Computed values

Task: estimate the PBE result for Ti₂MoN₃ [Immm] (at 8 GPa).
Answer: mean atomic volume 10 Å3/atom

Q: What does PBE give for LiAgB₂Si₂ [P3̄m1]?
A: The min. optical phonon freq. at Γ (imag. as negative) is -62.73 cm-1.

Q: What does r2SCAN give for Mg₃FeSi₂O₈ [Pmc2₁] (+1% biaxial strain in the (001) plane)?
A: The maximum local spin moment is 3.660 μB, the E_strain is 1.734 meV per atom and the half-trace of the in-plane stress tensor (compression negative) is 2.895 GPa.

Task: estimate the PBE result for Ni₃Cu₂Al₅ [P4/mmm] (+1.5% uniaxial strain along [110]) (remark: doubtful).
Answer: E_strain 1.467 meV per atom

Task: estimate the LDA result for NiIn₂O₄ spinel.
Answer: average DOS within approximately ±0.4 eV of the Fermi level 0.486 states/eV per atom, spin polarization near the Fermi level -99.23 % and maximum local spin moment 1.574 μB

Q: What does PET-OMat-S (machine-learned potential) give for AlBNAs [R3m] (-2.25% biaxial strain in the (10-10) plane, other dimensions held)?
A: The min. optical phonon freq. at Γ (imag. as negative) is 137.7 cm-1.

Task: estimate the PBEsol result for Nb₂HfO₆ [P4₂/mnm].
Answer: mean atomic volume 12 Å3/atom

Task: estimate the PET-OMAD-S (machine-learned potential) result for ordered Ge₀.₅Si₀.₅O₂ [C222₁] (+2% uniaxial strain along [001]).
Answer: mean atomic volume 15 Å3/atom

Q: What does vdW-DF-C09 give for HgZnSSe [P3m1] (-1% biaxial strain in the (11-20) plane) (remark: doubtful: the gap is so narrow that the bands may be crossed or inverted)?
A: The theoretical smallest valence-to-conduction band gap at the same k-point is 0.084 eV.

Task: estimate the PBE result for Al₈P₄Sb₃As [R3m] (-4.5% biaxial strain in the (0001) plane) (remark: doubtful: it includes the strain energy of another functional's geometry).
Answer: E_strain 63.62 meV per atom

Q: What does PBE+D3(BJ) give for MoSSe [P6₃mc]?
A: The mass density is 6.217 g/cm3, the mean nearest-neighbour distance is 2.444 Å, the length of lattice vector a is 3.212 Å, the lattice parameter c is 12.38 Å and the average distance from the Mo site to its 6 nearest neighbors is 2.464 Å.

Task: estimate the rev-vdW-DF2 result for Mn₂OSeI₂ [Pmm2].
Answer: magnetization M 1.4 μ_B/atom

Task: estimate the PBEsol result for orthorhombic BaTiO₃.
Answer: min. optical phonon freq. at Γ (imag. as negative) -73.39 cm-1, average ε_∞ 6.134 and orientationally averaged refractive index in the long-wavelength limit 2.477
When it is measured, the refractive index is 2.395 (orthorhombic, at 589 nm, least principal value). When BaTiO3 (P4mm) is measured, the electronic permittivity is 5.76 (approximate, square of visible refractive index 2.4).

Task: estimate the HSE06@PBE result for forsterite (Mg2SiO4) [Pnma].
Answer: theoretical smallest valence-to-conduction band gap at the same k-point 6.627 eV
As measured, Mg2SiO4 (Pnma) has a band gap of 8.8 eV (forsterite, olivine, approximate).

Task: estimate the PET-MAD-S 1.6 (machine-learned potential) result for W3Ta5 [P2/m] (+1.5% shear strain between [001] and [010]).
Answer: E_strain 0.543 meV per atom and shearing stress 0.700 GPa

Q: What does PBEsol give for ZrGeO₄ [Pmn2₁]?
A: The theoretical smallest valence-to-conduction band gap at the same k-point is 1.961 eV.

Q: What does r2SCAN give for vacancy-ordered double perovskite K₂SnBr₆ [Fm3̄m] (+0.8% biaxial strain in the (001) plane)?
A: The CBM effective mass is 0.35 m0.

Q: What does PBE give for ordered Rb₀.₆Na₀.₄Br [I4/mmm] (on the lattice of K3Na2Br5)?
A: The theoretical smallest valence-to-conduction band gap at the same k-point is 4.033 eV.

Q: What does HSE06@PBE give for Ba₂MgF₆ [P3̄m1]?
A: The theoretical VBM–CBM gap is 7.2 eV.

Task: estimate the PBE+D3(BJ) result for WReSe₄ [P6̄m2] (at 1 GPa).
Answer: mean atomic volume 19 Å3/atom

Task: estimate the PBEsol result for SrCaSn₂O₆ [I4̄2m] (on the lattice of SrCaRu2O6).
Answer: mean nearest-neighbour distance 2.066 Å and average distance from the Sn site to its 6 nearest neighbors 1.987 Å

Q: What does TPSS give for BaTiSe3 [Amm2] (remark: doubtful)?
A: The average DOS within approximately ±0.2 eV of the Fermi level is 0.068 states/eV per atom.

Task: estimate the PBE result for WSSe [P3̄m1] (P-3m1 order with 0% unlike pairs).
Answer: theoretical VBM–CBM gap 0.8 eV
Experimentally, WSSe (P3m1) has an optical gap of 1.9 eV (film, 1 layer, 0 K, photoluminescence).

Q: What does GW (G₀W₀@PBE) give for rock-salt LiCl [Fm-3m] (+1% biaxial strain in the (001) plane)?
A: The theoretical smallest valence-to-conduction band gap at the same k-point is 9.026 eV.
Experiment gives unstrained LiCl (rock salt, Fm-3m) a band gap of 9.4 eV (mostly low-temperature values).

Q: What does HSE06@PBE give for Pb₂HfZrO₆ [R3m]?
A: The theoretical VBM–CBM gap is 4.4 eV.

Q: What does PBEsol give for CsSr₂AsI₂ [P6̄m2]?
A: The bulk elastic modulus is 23 GPa.

Q: What does MACE-MPA-0 (machine-learned potential) give for ZrCrN₂ [P4/mmm]?
A: The single-crystal elastic constant C44 is 72.83 GPa, the Poisson's ratio (Hill) is 0.299, the polycrystalline longitudinal sound velocity is 7.291 km s⁻¹, the transverse acoustic velocity v_T in polycrystalline form is 3.901 km s⁻¹ and the θ_D from elastic constants is 588.0 K.

Q: What does r2SCAN give for Ni₃B [Pnma] (-1.2% uniaxial strain along [010])?
A: The length of lattice vector a is 5.180 Å, the unit-cell edge length b is 6.478 Å, the lattice parameter c is 4.352 Å, the mass density is 8.500 g/cm3, the mean nearest-neighbour distance is 2.012 Å and the minimum first-shell coordination distance d_min of B is 2.011 Å.
In the lab, Ni3B (Pnma) shows a = 5.227, b = 6.613, c = 4.39 Å (powder XRD, on the paper's own axes). In the lab, unstrained Ni3B (Pnma) shows a density of 8.17 g/cm³ (298 K).

Task: estimate the AM05 result for NiAs-type NiTe.
Answer: theoretical VBM–CBM gap 0.0 eV

Q: What does PBE give for TiO₂ [Fd3̄m] (-1.6% uniaxial strain along [001])?
A: The theoretical VBM–CBM gap is 3.2 eV.
In experiments on unstrained TiO2 (anatase, I41/amd), the band gap is 3.26 eV.

Task: estimate the PBEsol result for Pt₇PdGeSi₇ [Pm] (+1.5% uniaxial strain along [001]).
Answer: mean atomic volume 15 Å3/atom

Q: What does optB88-vdW give for MnZnS₂ [P3̄m1] (remark: not the ground state)?
A: The magnetization M is 1.2 μ_B/atom.